formula & space group & system & method & V/N [Å3/atom] & expt. \\
\hline
titania & P3_221, no. 154 & (0001) biaxial strain, ε = +1.6% & PBE+D2 & 20 & unstrained TiO2 (P42/mnm): volume = 10.41 Å³/atom (diffraction) \\
SnGe4SSe4 & C2/m, no. 12 & (001) biaxial strain, ε = +1% & PET-OMAD-S (machine-learned potential) & 22 & - \\